First-principles data

We ran rev-vdW-DF2 on hexagonal ordered Sn₀.₅Ge₀.₅ [No. 194] (remark: doubtful: it relaxed to a cell whose proportions differ from the given one's by over 8%) and found that its V/N is 25.6 Å^3/atom. We ran GGA-PBE on trigonal Mg₃S₂Te [No. 156] and found that its V/N is 26.5 Å^3/atom. When monoclinic CoPt₂NiGe₄ [No. 6] (under uniaxial strain of -0.8% in the [100] direction) is calculated with PET-OMat-S (machine-learned potential), the V/N is 15.2 Å^3/atom. We ran PET-MAD-S 1.6 (machine-learned potential) on tetragonal CPb₃ [No. 115] and found that its V/N is 27.7 Å^3/atom. We ran MACE-MPA-0 (machine-learned potential) on orthorhombic ScNbB₂ [No. 26] and found that its V/N is 12.2 Å^3/atom. Experimentally, MoP (P-6m2) has a volume of 14.35 Å³/atom (diffraction). When hexagonal MoP [No. 194] is calculated with GGA-PBEsol, the V/N is 14.2 Å^3/atom. We ran Stillinger-Weber (force field) on trigonal ordered HgS₀.₅Se₀.₅ [No. 156] and found that its V/N is 26.6 Å^3/atom. When monoclinic TaIrO₄ [No. 14] is calculated with MACE-MPA-0 (machine-learned potential), the V/N is 10.6 Å^3/atom. We ran CHGNet 0.3.0 (machine-learned potential) on orthorhombic WTiO₄ [No. 65] (under uniaxial strain of +2.4% in the [100] direction) (remark: doubtful: it relaxed to a cell whose proportions differ from the given one's by over 8%) and found that its V/N is 11.7 Å^3/atom. When Mg2SSe [P-4m2] is calculated with CHGNet 0.3.0 (machine-learned potential), the V/N is 25.1 Å^3/atom. When WSeO6 [Pmma] is calculated with GGA-PBE, the V/N is 14.5 Å^3/atom. We ran GGA-PBEsol on trigonal Zn₃S₂Se [No. 156] ((0001) in-plane biaxial strain of +3.6%) and found that its V/N is 21.3 Å^3/atom.